Computed values

crystal; space group; functional; V/N [Å3/atom]; experiment
KLaTi2O6; P4/mmm; MACE-MPA-0 (machine-learned potential); 12.2; -
ZrF4 (zirconium(IV) fluoride); Ccce; PBE+D3(BJ); 12.5; ZrF4 (P42/m): volume = 12.04 Å³/atom (293 K, diffraction)